Simulation summary

Crystal, Space group, Case, Method, Remark, Result, measured
α-AuO2F6, -, "+4.5% (001) biaxial strain, out-of-plane dimension fixed", rev-vdW-DF2, "doubtful: the average over energy may be far from the value at the Fermi level itself, and can even change the other way", density of states within about 0.2 eV of the Fermi energy 1.073 states/eV per atom, -
Na2PdH2, I4/mmm, -, DFT-LDA, -, density of states within about 0.2 eV of the Fermi energy 0.085 states/eV per atom, -
TiOHCl, Pmm2, -, DFT (PBE), -, density of states within about 0.2 eV of the Fermi energy 0.384 states/eV per atom; mean magnitude of the group velocity on the Fermi surface 2.362 10⁵ m/s; spin polarisation near the Fermi level -3.63 %; maximum local spin moment 0.717 μ_B, -
AlAgCu, Imma, -, DFT (r2SCAN), -, density of states within about 0.2 eV of the Fermi energy 0.245 states/eV per atom, -
Bi2RuFeO6, C2/m, at 3 GPa, DFT (r2SCAN), -, density of states within about 0.2 eV of the Fermi energy 0.306 states/eV per atom; spin polarisation near the Fermi level -85.66 %; maximum local spin moment 3.994 μ_B, -
Co3NiGeSi3, R3, -, revPBE, -, density of states within about 0.2 eV of the Fermi energy 0.394 states/eV per atom, -
Be2YNbSi2, P-3m1, -, DFT (PBE), -, density of states within about 0.2 eV of the Fermi energy 0.215 states/eV per atom, -
CoPtSi2, P4/mmm, -, DFT (r2SCAN), -, density of states within about 0.2 eV of the Fermi energy 0.605 states/eV per atom; mean magnitude of the group velocity on the Fermi surface 4.873 10⁵ m/s, -
SrCu4As2, R-3m, -, DFT (r2SCAN), -, density of states within about 0.2 eV of the Fermi energy 0.194 states/eV per atom, -
TiNbGe4, F222, at 5 gigapascals, DFT (PBE), -, density of states within about 0.2 eV of the Fermi energy 0.339 states/eV per atom, -
TiTa2NbN4, P2/m, at 6 GPa, DFT (r2SCAN), -, density of states within about 0.2 eV of the Fermi energy 0.416 states/eV per atom, -
CsCl-type AgZn, -, -, DFT (PBE), -, density of states within about 0.2 eV of the Fermi energy 0.249 states/eV per atom; mean magnitude of the group velocity on the Fermi surface 14.00 10⁵ m/s, -
WS2, -, sheet, GFN1-xTB (tight binding), -, density of states within about 0.2 eV of the Fermi energy 0.290 states/eV per atom, -
L12-ordered PtFe3, -, -, DFT-LDA, -, density of states within about 0.2 eV of the Fermi energy 1.272 states/eV per atom; spin polarisation near the Fermi level -35.63 %; maximum local spin moment 2.604 μ_B, ordered moment 2.7 μB (for Fe)
Ag2Cu3InSn2, Pm, under uniaxial strain of -1% in the [010] direction, DFT (PBEsol), -, density of states within about 0.2 eV of the Fermi energy 0.295 states/eV per atom, -
LaAu, Cmcm, "+1% (001) biaxial strain, out-of-plane dimension fixed", DFT (PBEsol), -, density of states within about 0.2 eV of the Fermi energy 0.745 states/eV per atom; mean magnitude of the group velocity on the Fermi surface 4.331 10⁵ m/s; strain energy per atom 2.532 meV atom⁻¹; average in-plane stress (σ_xx + σ_yy)/2 (tensile > 0) 1.462 GPa, -
rutile WO2, P42/mnm, -, DFT-LDA, doubtful, density of states within about 0.2 eV of the Fermi energy 0.228 states/eV per atom, -
Fe3Ni2, C2/m, under uniaxial strain of -2.25% in the [001] direction, DFT (r2SCAN), -, density of states within about 0.2 eV of the Fermi energy 0.798 states/eV per atom; spin polarisation near the Fermi level -68.45 %; maximum local spin moment 2.763 μ_B, "unstrained Fe0.6Ni0.4 (alloy, Fm-3m): ordered moment 2.44 μB (polycrystal, for Fe, 298 K, disordered, neutron scattering)"
Rh5Ni, P-6m2, -, TPSS, -, density of states within about 0.2 eV of the Fermi energy 1.816 states/eV per atom, -
HfTiSe4, R-3m, -, DFT (PBEsol), -, density of states within about 0.2 eV of the Fermi energy 0.554 states/eV per atom, -
WCrN2, P3m1, -, LDA (VWN), -, density of states within about 0.2 eV of the Fermi energy 0.505 states/eV per atom; mean magnitude of the group velocity on the Fermi surface 2.583 10⁵ m/s; spin polarisation near the Fermi level 39.97 %; maximum local spin moment 1.489 μ_B, -
Cu6CSe, P-6m2, at 12 gigapascals, DFT (PBEsol), -, density of states within about 0.2 eV of the Fermi energy 0.193 states/eV per atom, -
D022 HfAl3, I4/mmm, -, DFT (PBE), -, "density of states within about 0.2 eV of the Fermi energy 0.321 states/eV per atom; mean magnitude of the group velocity on the Fermi surface 6.444 10⁵ m/s; free-carrier plasma energy averaged over all directions 4.806 eV; ω_p (basal plane) 4.908 eV; ħω_p,c 4.596 eV; directionally averaged resistivity–mean free path product 15.31 10⁻¹⁶ Ω m²", -
LaSb2, Cmcm, -, DFT (PBEsol), -, density of states within about 0.2 eV of the Fermi energy 0.521 states/eV per atom, -